Within DFT-PBEsol, ordered In₀.₂₅Al₀.₇₅N (space group P3m1) is found to have a V/N of 11.6 Å^3/atom.

Within DFT-PBE, ε-ditungsten carbide ((0001) in-plane biaxial strain of -1.5%) is found to have a DOS within ~0.2 eV of E_F of 0.580 states/eV per atom, an elastic strain energy of 9.125 meV per atom and a mean in-plane normal stress in the tension-positive convention of -7.480 GPa.

Within CHGNet 0.3.0+D3(BJ) (machine-learned potential), InAgRb₂Cl₆ double perovskite is found to have a V/N of 28.1 Å^3/atom.

ordered Sc₀.₇₅In₀.₂₅N (space group C2/m) ((001) in-plane biaxial strain of +1.5%) was studied in DFT-PBE, where its electron effective mass m* equals 0.53 m_e.

Within PET-OMAD-S (machine-learned potential), Cd3B2Si3C2 (space group P-6m2) is found to have an elastic stiffness constant C11 of 202.7 GPa, an elastic stiffness constant C12 of 113.6 GPa, an elastic stiffness constant C13 of 62.89 GPa, an elastic stiffness constant C33 of 139.2 GPa and an elastic stiffness constant C44 of -9.82 GPa.

Sn₄AlInAs₂ (space group P6̄m2) was studied in DFT-PBEsol, where its V/N equals 24.7 Å^3/atom.

Within DFT-PBE, CuPt-ordered In₀.₅Ga₀.₅Sb (+2% strain along [0001], no Poisson relaxation) is found to have an average nearest-neighbor distance ⟨d_NN⟩ of 2.764 Å, a distance from antimony to the closest atom in its first coordination shell of 2.726 Å and a longest Sb bond length in the first coordination shell of 2.905 Å.

Within PET-OMat-S (machine-learned potential), In₅BN₆ (space group P31m) is found to have a Voigt–Reuss–Hill shear modulus of 62.94 GPa, an E_VRH of 163.9 GPa, an elastic stiffness constant C11 of 220.2 GPa, an elastic stiffness constant C12 of 106.9 GPa, an elastic stiffness constant C13 of 84.61 GPa and an elastic stiffness constant C33 of 252.2 GPa.

Within Stillinger-Weber (force field), Hg₃Cd₂S₃Se₂ (space group R3m) is found to have a frequency of the lowest Γ-point optical mode (negative values denote imaginary frequencies) of 32.79 cm-1.

Within DFT-PBEsol, lead indium tantalate (space group I4/m) is found to have a formation energy from the elements of -1.93 eV/atom.

GaNa₃O₃ (space group C2/m) was studied in DFT-PBEsol (remark: doubtful), where its hole effective mass (harmonic mean over directions) equals 3.982 m_e.

Within vdW-DF-cx, B2 RuAl (space group Pm-3m) (remark: doubtful) is found to have an average band velocity magnitude at E_F of 5.523 10⁵ m/s.

Within r2SCAN+rVV10, Sn₂VS₆ (space group P3̄m1) (under an applied pressure of 3 GPa) is found to have a DOS within ~0.2 eV of E_F of 0.280 states/eV per atom, a spin polarization around the Fermi energy of 85.84 % and a highest spin moment of any atom of 1.399 Bohr magnetons.

BeLiAs (space group P6₃/mmc) was studied in DFT-PBE, where its V/N equals 15.7 Å^3/atom. In the lab, BeLiAs (P4/nmm) shows a volume of 14.57 Å³/atom (diffraction).

Within CHGNet 0.3.0 (machine-learned potential), Li2SnO2 (space group P-3m1) is found to have a V/N of 11.5 Å^3/atom.

InAlO3 (space group P63/mmc) (+1% biaxial strain in the (0001) plane) was studied in DFT-PBEsol, where its hole effective mass (harmonic mean over directions) equals 1.388 m_e, its elastic strain energy equals 2.161 meV per atom and its mean in-plane normal stress in the tension-positive convention equals 3.123 GPa.

Within EAM (force field), AgCo₂ (space group P3̄m1) (remark: without LO-TO splitting) is found to have a highest-frequency Γ mode without LO–TO splitting of 263 cm-1.

Within DFT-PBE, zinc blende silicon carbide is found to have a lattice constant a of 4.379 Å, a mass per unit volume of 3.171 g/cm^3 and an average nearest-neighbor distance ⟨d_NN⟩ of 1.896 Å. As measured, it has a = 4.35 Å (β, cubic) and a density of 3.21 g/cm³ (3C).

MoSTe (space group R3m) was studied in SevenNet-0+D3(BJ) (machine-learned potential), where its V/N equals 20.5 Å^3/atom.

PbGeSSe (space group R3m) was studied in MACE-MPA-0 (machine-learned potential), where its V/N equals 25.4 Å^3/atom.

GaSc₄YN₆ (space group C2) was studied in SevenNet-l3i5 (machine-learned potential) (remark: without LO-TO splitting), where its highest-frequency Γ mode without LO–TO splitting equals 640 cm-1.

Within PBE0@PBE, GaAlPAs (space group Pmm2) (-0.8% uniaxial strain along [010]) is found to have a calculated minimum vertical band gap of 2.735 eV.

MoHf₅C₄ (space group P3̄m1) was studied in MACE-MPA-0 (machine-learned potential), where its formation energy from the elements equals -0.58 eV/atom.

Within DFT-PBE, Ga₂YKSb₂ (space group Pmm2) (under an applied pressure of 4.5 GPa) is found to have a longest Ga bond length in the first coordination shell of 2.714 Å and a relative volume change of -12.82 %.